{"formula": "tetragonal Mn1 Se2 V1", "sg": "P4/mmm, tetragonal", "xc": "HSE06", "calculated VBM–CBM gap [eV]": 2.4}
{"formula": "orthorhombic Eu2 F3 H1", "sg": "Pmn21, orthorhombic", "xc": "the Hubbard-I limit (on PBEsol, with multiplets scaled to measurement)", "Hubbard-I f-ion valence": 2}
{"formula": "NiCl3", "sg": "P-1", "xc": "r²SCAN+rVV10", "calculated VBM–CBM gap [eV]": 0.4}
{"formula": "2H-cesium nickel trifluoride", "xc": "r²SCAN+U", "remark": "the magnetic order is undecided", "net magnetization [μB per atom]": 0.4, "experiment": "CsNiF3 (phase not stated): saturation moment per atom = 0.12 μB (4.2 K, not the form ordering near 2.7 K)"}
{"formula": "KC2N3", "sg": "R3", "xc": "r2SCAN", "crystallographic density Dx [g/cc]": 2.22, "E_compound − E_competing phases [meV per atom]": 49, "cohesive energy [eV atom⁻¹]": 5.28}
{"formula": "orthorhombic K1 N2 Ta1", "sg": "P212121, orthorhombic", "xc": "r²SCAN+rVV10", "crystallographic density Dx [g/cc]": 5.65, "E_compound − E_competing phases [meV per atom]": -231, "cohesive energy [eV atom⁻¹]": 5.85}
{"formula": "orthorhombic Ba1 S3 Si1", "sg": "P212121, orthorhombic", "xc": "r²SCAN+rVV10", "atomic volume [A^3/atom]": 25}
{"formula": "Ti2CuBe3", "sg": "R-3m", "xc": "PBE", "formation energy from the elements [eV atom⁻¹]": -0.2}
{"formula": "hexagonal Be1 Re3 Ru2", "sg": "P-62m, hexagonal", "xc": "r2SCAN", "net magnetization [μB per atom]": 0.0}
{"formula": "tetragonal As1 F1 Mn1 Sr1", "sg": "P4/nmm, tetragonal", "xc": "r²SCAN, by a search for non-collinear orders", "net magnetic moment (non-collinear calculation) [μB per formula unit]": 0.00}
{"formula": "orthorhombic B2 C1 Mn2 V1", "sg": "Cmmm, orthorhombic", "xc": "PBE", "net magnetization [μB per atom]": 0.0}
{"formula": "orthorhombic Ni1 Ti2", "sg": "Cmmm, orthorhombic", "xc": "r2SCAN", "formation energy from the elements [eV atom⁻¹]": -0.2, "experiment": "Ni1 Ti2 (cubic, Fd-3m): formation enthalpy = -80.8 kJ/mol (298 K)"}
{"formula": "orthorhombic rubidium tin bromide (RbSnBr3)", "sg": "Pna21, orthorhombic", "xc": "r²SCAN+rVV10", "calculated VBM–CBM gap [eV]": 1.4}
{"formula": "orthorhombic Ag1 F3 Ni1", "sg": "Cmcm, orthorhombic", "xc": "G0W0 from HSE06", "minimum direct quasiparticle gap within a single spin channel (G_0W_0, HSE06 starting point) [eV]": 5.61, "spin splitting of the conduction band edge (HSE06+G0W0) [eV]": 0.00, "HSE06+G0W0 band gap [eV]": 5.37, "energy separation between spin-up and spin-down valence band maxima from one-shot GW on HSE06 [eV]": 0.00}
{"formula": "cubic cesium hexafluoroarsenate (CsAsF6)", "sg": "F-43m, cubic", "case": "element: F", "xc": "r2SCAN", "electric field gradient Vzz at the F site [10²¹ V/m²]": 19.05, "EFG asymmetry parameter η at F": 0.09}
{"formula": "orthorhombic Ba1 La2 S4", "sg": "Pnma, orthorhombic", "xc": "HSE06", "formation energy from the elements [eV atom⁻¹]": -2.4}
{"formula": "orthorhombic Co2 Ga1 Lu2", "sg": "Immm, orthorhombic", "xc": "r2SCAN", "crystallographic density Dx [g/cc]": 10.35, "E_compound − E_competing phases [meV per atom]": 29, "cohesive energy [eV atom⁻¹]": 4.56, "DOS at the Fermi level [per eV per atom]": 0.71}
{"formula": "tetragonal Os3 Si3 Sr2", "sg": "P4/nmm, tetragonal", "xc": "r2SCAN", "crystallographic density Dx [g/cc]": 8.28, "E_compound − E_competing phases [meV per atom]": -137, "cohesive energy [eV atom⁻¹]": 5.75, "DOS at the Fermi level [per eV per atom]": 0.42}
{"formula": "Na2AgLaO3", "sg": "P4/mmm", "xc": "r²SCAN+rVV10", "atomic volume [A^3/atom]": 15}
{"formula": "tetragonal Al1 As4 Cs1 Mn4", "sg": "I-4m2, tetragonal", "xc": "r²SCAN+rVV10", "net magnetization [μB per atom]": 0.0}
{"formula": "Mg(OH)2·2H2O", "sg": "I-4m2", "xc": "r²SCAN+D3", "formation energy from the elements [eV atom⁻¹]": -1.4}
{"formula": "tetragonal C2 Hg1 N2", "sg": "I-42d, tetragonal", "xc": "r²SCAN+D4", "net magnetization [μB per atom]": 0.0}
{"formula": "hexagonal rhenium diboride", "sg": "P63/mmc, hexagonal", "xc": "PBE", "formation energy from the elements [eV atom⁻¹]": -0.4}
{"formula": "hexagonal B5 C1 Sc3", "sg": "P-62m, hexagonal", "case": "compare: elements", "xc": "RPBE", "V_RPBE [A^3/atom]": 9.85, "formation energy computed using the RPBE functional [eV atom⁻¹]": -0.749}